Simulation summary

| Formula | Symmetry | System | Theory | Average volume per atom [Å³ per atom] | lab value |
|---|---|---|---|---|---|
| tetragonal PbTiO3 | P4mm | at 10 GPa | DFT (PBEsol) | 11.6 | PbTiO3 (P4mm) at ambient pressure: volume = 12.63 Å³/atom (diffraction) |
| zinc-blende ZnS | #216 | +0.8% (001) biaxial strain | DFT-LDA | 18.8 | unstrained ZnS (F-43m): volume = 20.51 Å³/atom (diffraction) |
| HfNb₃N₄ | #187 | - | DFT (r2SCAN) | 10.9 | - |
| AlB2-type YB₂ | #191 | -0.75% (10-10) biaxial strain | PET-MAD-S 1.6 (machine-learned potential) | 12.1 | unstrained YB2 (P6/mmm): volume = 12.12 Å³/atom (diffraction) |